Simulation summary

SevenNet-0 (machine-learned potential) predicts that S substituting for N (next to 3 Sn) in Sn3Ge3N8 in R3 (1 in 16) has a substitution energy E_sub of 0.80 eV.
r2SCAN meta-GGA gives rhombohedral ScF3 in R-3c, No. 167 an atomic volume of 16.3 A^3/atom. Experiment gives ScF3 (Pm-3m) a volume of 16.15 Å³/atom (300 K, diffraction).
DFT (PBE) predicts that a (11-20)-oriented ordered Sn0.5Ge0.25Si0.25 surface in R3m, No. 160 (8.7 Å thick hydrogen-passivated film) has a surface energy referenced to the bulk and molecular H2 of 0.348 J m⁻².
rVV10 gives a (100)-oriented RuB2 surface in Pmmn, No. 59 (t_film = 7.1 Å) (remark: doubtful: it includes the strain energy of another functional's geometry) a specific surface energy of 2.77 J m⁻².
DFT (PBEsol) gives a neutral aluminum vacancy (V_Al) in ordered In0.5Al0.5N in P3m1, No. 156 (supercell of 36 atoms) (remark: doubtful: the moment doesn't fit the electron count, so bands are partly filled on this k-mesh) a net spin magnetisation per cell of 2.867 μB and a maximum local spin moment of 0.457 μB.
DFT (PBE) gives a (11-20)-oriented NiAl surface in R-3m, No. 166 (t_film = 6.8 Å) an avg. NN distance rNN of 2.456 angstrom, a height difference between the highest and lowest nuclei in the film of 5.599 angstrom and a shortest interatomic contact of 2.376 angstrom.
DFT (PBEsol) gives NiPtCd2Al8 in P2/m, No. 10 an atomic volume of 18.0 A^3/atom.
optB88-vdW predicts that Sr2ZnMoO6 in I4/m, No. 87 has a calculated largest energy gap near the Fermi level of 2.220 eV and a calculated HOMO-LUMO gap of 2.220 eV. When it is measured, the band gap is 2.7 eV (powder, diffuse reflectance).